MoPt2-type Pt2W, Be atom occupying a Pt lattice site, 1 in every 18 substituted / r2SCAN / lattice parameter along the a axis 2.759 Å / b-axis length 3.961 Å / lattice parameter c 8.250 Å / average of the 12 shortest interatomic distances from the doping site 2.741 Å / ΔV/V (per-atom volumes) -0.920 %
rhombohedral Ag2Al7Y3 (R-3m) / r2SCAN / lattice parameter along the a axis 5.536 Å / lattice parameter c 26.24 Å; vs lab value: a = 5.543, c = 26.256 Å (polycrystal, powder XRD)
ZrRuP (P31m), As substituting for P (next to 3 Ru and 6 Zr), 1 in 9 / r2SCAN / lattice parameter along the a axis 6.472 Å / lattice parameter c 3.811 Å / average of the 9 shortest interatomic distances from the doping site 2.697 Å / ΔV/V (per-atom volumes) 0.862 %
tetragonal Ge2Pd7Sc (I4/mmm) / r2SCAN / lattice parameter along the a axis 4.013 Å / lattice parameter c 19.99 Å / ρ 9.646 g/cm^3 / avg. NN distance rNN 2.560 Å / shortest nearest-neighbor distance 2.479 Å
VSn2TaSe8 (P2/m), Te substituting for Se (next to 1 Sn and 2 Ta), 1 in 16 / r2SCAN+D3(BJ) / lattice parameter along the a axis 6.671 Å / b-axis length 3.662 Å / lattice parameter c 12.10 Å / average of the 3 shortest interatomic distances from the doping site 2.851 Å / ΔV/V (per-atom volumes) 1.673 %
cubic CsHgRbTe (F-43m) / r2SCAN / lattice parameter along the a axis 8.824 Å
monoclinic C6GeSi5Sn2 (Cm), Ga atom occupying a Si lattice site (site 2 of 5), dopant: Ga, 10% / r2SCAN / lattice parameter along the a axis 11.15 Å / b-axis length 3.232 Å / lattice parameter c 10.12 Å / average of the 3 shortest interatomic distances from the doping site 2.020 Å / ΔV/V (per-atom volumes) 1.183 %
rock-salt potassium hydride / r2SCAN / lattice parameter along the a axis 5.654 Å; vs lab value: a = 5.711 Å (rock salt)
trigonal Ge3Si5Sn4 (P3m1) / r2SCAN / lattice parameter along the a axis 4.151 Å / lattice parameter c 20.47 Å
cubic Au3Se4Ta (P-43m) / HSE06 / lattice parameter along the a axis 6.114 Å / ρ 7.902 g/cm^3 / avg. NN distance rNN 2.523 Å / average bond length from Se to its 4 closest atoms 2.567 Å
Ba2InTe4 (P21/m) / r2SCAN / lattice parameter along the a axis 8.371 Å / b-axis length 6.836 Å / lattice parameter c 9.966 Å / ρ 5.492 g/cm^3 / avg. NN distance rNN 3.003 Å / β angle of the conventional unit cell 107.4 °
Zr2NiZn3 (P63/mmc) / r2SCAN / lattice parameter along the a axis 5.120 Å / lattice parameter c 8.272 Å
rhombohedral B2O6PbRa (R-3), Al atom occupying a B lattice site, 1 in every 8 substituted / r2SCAN / lattice parameter along the a axis 5.137 Å / lattice parameter c 18.80 Å / average of the 3 shortest interatomic distances from the doping site 1.782 Å / ΔV/V (per-atom volumes) 0.516 %
tetragonal CrTa3 (P4/mmm) / r2SCAN / lattice parameter along the a axis 3.157 Å / lattice parameter c 6.588 Å / ρ 15.04 g/cm^3 / avg. NN distance rNN 2.733 Å / shortest nearest-neighbor distance 2.689 Å
monoclinic CdHg2SSe2 (Cm), Cl atom occupying a S lattice site, 1 in every 6 substituted / r2SCAN / lattice parameter along the a axis 7.484 Å / b-axis length 12.98 Å / lattice parameter c 7.083 Å / average of the 4 shortest interatomic distances from the doping site 2.895 Å / ΔV/V (per-atom volumes) 2.033 %
cation-ordered rock-salt lithium orthoniobate, Ga atom occupying a Nb lattice site, 1 in every 4 substituted / HSE06 / lattice parameter along the a axis 8.377 Å / average of the 3 shortest interatomic distances from the doping site 1.950 Å / ΔV/V (per-atom volumes) -0.422 %